We ran r2SCAN, quasi-harmonic to first order on pyrite-type RuTe2 and found that its average linear CTE at 300 K (r2SCAN) is 7.8 10⁻⁶/K, its average linear thermal expansion coefficient from 300 to 1000 K calculated with r2SCAN is 8.1 10⁻⁶/K, its r2SCAN Grüneisen parameter γ at 300 K is 1.58 and its αV BT (300 K, r²SCAN) is 2.77 MPa/K. When Sr6Mg23Cd (Fm-3m, #225) is calculated with r2SCAN, quasi-harmonic to first order, the average linear CTE at 300 K (r2SCAN) is 18.3 10⁻⁶/K, the r2SCAN Grüneisen parameter γ at 300 K is 1.15 and the αV BT (300 K, r²SCAN) is 1.63 MPa/K. When ordered In0.75Al0.25N (I-42m, #121) is calculated with r2SCAN+rVV10, quasi-harmonic to first order, the average linear CTE at 300 K (r2SCAN) is 3.6 10⁻⁶/K, the average linear thermal expansion coefficient from 300 to 1000 K calculated with r2SCAN is 5.0 10⁻⁶/K, the r2SCAN Grüneisen parameter γ at 300 K is 0.78 and the αV BT (300 K, r²SCAN) is 1.68 MPa/K. We ran r2SCAN, quasi-harmonic to first order on Cu2Ag6Zn3Si2 (P-43m, #215) and found that its average linear CTE at 300 K (r2SCAN) is 21.6 10⁻⁶/K, its r2SCAN Grüneisen parameter γ at 300 K is 2.64 and its αV BT (300 K, r²SCAN) is 6.91 MPa/K. When BeGeN2 (Pna2_1, #33) is calculated with r2SCAN, quasi-harmonic to first order, the average linear CTE at 300 K (r2SCAN) is 4.1 10⁻⁶/K, the average linear thermal expansion coefficient from 300 to 1000 K calculated with r2SCAN is 6.4 10⁻⁶/K, the r2SCAN Grüneisen parameter γ at 300 K is 0.95 and the αV BT (300 K, r²SCAN) is 2.50 MPa/K. We ran r2SCAN, quasi-harmonic to first order on spinel ZnCo2O4 and found that its average linear CTE at 300 K (r2SCAN) is 4.9 10⁻⁶/K, its average linear thermal expansion coefficient from 300 to 1000 K calculated with r2SCAN is 6.6 10⁻⁶/K, its r2SCAN Grüneisen parameter γ at 300 K is 1.08 and its αV BT (300 K, r²SCAN) is 3.29 MPa/K. We ran r2SCAN, quasi-harmonic to first order on CaZr(BO3)2 (R-3, #148) and found that its average linear CTE at 300 K (r2SCAN) is 5.8 10⁻⁶/K, its average linear thermal expansion coefficient from 300 to 1000 K calculated with r2SCAN is 7.1 10⁻⁶/K, its r2SCAN Grüneisen parameter γ at 300 K is 0.84 and its αV BT (300 K, r²SCAN) is 1.97 MPa/K. We ran r2SCAN, quasi-harmonic to first order on Zr5ReOs4 (R-3m) and found that its average linear CTE at 300 K (r2SCAN) is 5.6 10⁻⁶/K, its average linear thermal expansion coefficient from 300 to 1000 K calculated with r2SCAN is 5.8 10⁻⁶/K, its r2SCAN Grüneisen parameter γ at 300 K is 1.61 and its αV BT (300 K, r²SCAN) is 3.61 MPa/K. When CuScTe2 (P3m1, #156) is calculated with r2SCAN+rVV10, quasi-harmonic to first order, the average linear CTE at 300 K (r2SCAN) is 12.5 10⁻⁶/K, the average linear thermal expansion coefficient from 300 to 1000 K calculated with r2SCAN is 12.9 10⁻⁶/K, the r2SCAN Grüneisen parameter γ at 300 K is 1.48 and the αV BT (300 K, r²SCAN) is 2.30 MPa/K. When RbBaSb (P63/mmc) is calculated with r2SCAN, quasi-harmonic to first order, the average linear CTE at 300 K (r2SCAN) is 23.8 10⁻⁶/K, the r2SCAN Grüneisen parameter γ at 300 K is 1.63 and the αV BT (300 K, r²SCAN) is 1.64 MPa/K. We ran r2SCAN, quasi-harmonic to first order on half-Heusler ZrCoSb (F-43m, #216) and found that its average linear CTE at 300 K (r2SCAN) is 7.8 10⁻⁶/K, its average linear thermal expansion coefficient from 300 to 1000 K calculated with r2SCAN is 8.2 10⁻⁶/K, its r2SCAN Grüneisen parameter γ at 300 K is 1.62 and its αV BT (300 K, r²SCAN) is 3.36 MPa/K. In the lab, it shows a linear thermal expansion coefficient of 8.8 10⁻⁶/K (polycrystal, 96% dense, 300 to 1073 K, push-rod dilatometer). We ran r2SCAN, quasi-harmonic to first order on ScAl(BO3)2 (R-3, #148) and found that its average linear CTE at 300 K (r2SCAN) is 5.2 10⁻⁶/K, its average linear thermal expansion coefficient from 300 to 1000 K calculated with r2SCAN is 6.8 10⁻⁶/K, its r2SCAN Grüneisen parameter γ at 300 K is 1.07 and its αV BT (300 K, r²SCAN) is 2.93 MPa/K. We ran r2SCAN, quasi-harmonic to first order on fergusonite NdNbO4 and found that its average linear CTE at 300 K (r2SCAN) is 17.2 10⁻⁶/K, its r2SCAN Grüneisen parameter γ at 300 K is 2.18, its αV BT (300 K, r²SCAN) is 5.15 MPa/K, its linear thermal expansion coefficient along the a axis at 300 K (r2SCAN) is 50.1 10⁻⁶/K, its linear thermal expansion coefficient along the b axis at 300 K (r2SCAN) is 23.7 10⁻⁶/K and its r²SCAN linear thermal expansion coefficient αc at 300 K is -28.9 10⁻⁶/K. In the lab, it shows a linear thermal expansion coefficient of 10.3 10⁻⁶/K (fergusonite, dilatometry). When MgAl2S4 (I-4, #82) is calculated with r2SCAN, quasi-harmonic to first order, the average linear CTE at 300 K (r2SCAN) is 6.4 10⁻⁶/K, the average linear thermal expansion coefficient from 300 to 1000 K calculated with r2SCAN is 7.4 10⁻⁶/K, the r2SCAN Grüneisen parameter γ at 300 K is 0.53 and the αV BT (300 K, r²SCAN) is 0.83 MPa/K. When NiZn2 (Cmcm, #63) is calculated with r2SCAN, quasi-harmonic to first order, the average linear CTE at 300 K (r2SCAN) is 15.7 10⁻⁶/K, the average linear thermal expansion coefficient from 300 to 1000 K calculated with r2SCAN is 16.5 10⁻⁶/K, the r2SCAN Grüneisen parameter γ at 300 K is 2.06 and the αV BT (300 K, r²SCAN) is 6.65 MPa/K. We ran r2SCAN, quasi-harmonic to first order on zircon-type TaBO4 and found that its average linear CTE at 300 K (r2SCAN) is 3.1 10⁻⁶/K, its average linear thermal expansion coefficient from 300 to 1000 K calculated with r2SCAN is 4.6 10⁻⁶/K, its r2SCAN Grüneisen parameter γ at 300 K is 0.95 and its αV BT (300 K, r²SCAN) is 2.63 MPa/K. When ordered Mg0.8Cd0.2S (P3m1, #156) is calculated with r2SCAN, quasi-harmonic to first order, the average linear CTE at 300 K (r2SCAN) is 5.0 10⁻⁶/K, the average linear thermal expansion coefficient from 300 to 1000 K calculated with r2SCAN is 6.0 10⁻⁶/K, the r2SCAN Grüneisen parameter γ at 300 K is 0.56 and the αV BT (300 K, r²SCAN) is 0.88 MPa/K. When DyMg2Zn (F-43m, #216) is calculated with r2SCAN, quasi-harmonic to first order, the average linear CTE at 300 K (r2SCAN) is 17.1 10⁻⁶/K, the average linear thermal expansion coefficient from 300 to 1000 K calculated with r2SCAN is 17.8 10⁻⁶/K, the r2SCAN Grüneisen parameter γ at 300 K is 1.43 and the αV BT (300 K, r²SCAN) is 2.63 MPa/K. We ran r2SCAN, quasi-harmonic to first order on CaPt3O6 (Immm) and found that its average linear CTE at 300 K (r2SCAN) is 7.4 10⁻⁶/K, its average linear thermal expansion coefficient from 300 to 1000 K calculated with r2SCAN is 9.4 10⁻⁶/K, its r2SCAN Grüneisen parameter γ at 300 K is 1.56 and its αV BT (300 K, r²SCAN) is 4.35 MPa/K. We ran r2SCAN, quasi-harmonic to first order on BaMg2Si2O7 (C2/c) and found that its average linear CTE at 300 K (r2SCAN) is 11.1 10⁻⁶/K, its average linear thermal expansion coefficient from 300 to 1000 K calculated with r2SCAN is 12.6 10⁻⁶/K, its r2SCAN Grüneisen parameter γ at 300 K is 1.00, its αV BT (300 K, r²SCAN) is 2.14 MPa/K, its linear thermal expansion coefficient along the a axis at 300 K (r2SCAN) is 12.9 10⁻⁶/K and its linear thermal expansion coefficient along the b axis at 300 K (r2SCAN) is 13.8 10⁻⁶/K. We ran r2SCAN, quasi-harmonic to first order on TaNiGe (Pnma, #62) and found that its average linear CTE at 300 K (r2SCAN) is 8.4 10⁻⁶/K, its average linear thermal expansion coefficient from 300 to 1000 K calculated with r2SCAN is 9.0 10⁻⁶/K, its r2SCAN Grüneisen parameter γ at 300 K is 1.93 and its αV BT (300 K, r²SCAN) is 5.38 MPa/K. When Tm (Fm-3m) is calculated with r2SCAN, quasi-harmonic to first order, the average linear CTE at 300 K (r2SCAN) is 9.1 10⁻⁶/K, the average linear thermal expansion coefficient from 300 to 1000 K calculated with r2SCAN is 10.2 10⁻⁶/K, the r2SCAN Grüneisen parameter γ at 300 K is 0.77 and the αV BT (300 K, r²SCAN) is 1.09 MPa/K. When Tm (P63/mmc) is measured, the linear thermal expansion coefficient is 13.3 10⁻⁶/K (polycrystal, 295 K, CRC Handbook value). When Tm (close-packed, P63/mmc) is measured, the Grüneisen parameter is 1.1. When Cu2MgHfO4 (P2/m, #10) is calculated with r2SCAN, quasi-harmonic to first order, the average linear CTE at 300 K (r2SCAN) is 3.8 10⁻⁶/K, the average linear thermal expansion coefficient from 300 to 1000 K calculated with r2SCAN is 5.3 10⁻⁶/K, the r2SCAN Grüneisen parameter γ at 300 K is 0.56 and the αV BT (300 K, r²SCAN) is 1.46 MPa/K. When Li3Pd2Tl4 (P-3m1, #164) is calculated with r2SCAN, quasi-harmonic to first order, the average linear CTE at 300 K (r2SCAN) is 30.7 10⁻⁶/K, the r2SCAN Grüneisen parameter γ at 300 K is 2.46 and the αV BT (300 K, r²SCAN) is 5.13 MPa/K.